NaS in P-1 (constrained to the NaSe lattice) was studied in PBEsol, where its calculated minimum direct band gap equals 1.652 eV.
Within r2SCAN, PtNi3O6 in R3 ((0001) plane strained biaxially by +1%) is found to have a calculated minimum direct band gap of 0.690 eV.
Within r²SCAN0, gamma′-GaSe (P = 3 GPa) is found to have a calculated minimum direct band gap of 2.624 eV. As measured, GaSe (P-6m2) at ambient pressure has a smallest direct gap of 2.13 eV (10 K, quoted from Cingolani 1988).
MgZn2SSe2 in I-4m2 was studied in N12-SX, where its calculated minimum direct band gap equals 3.217 eV.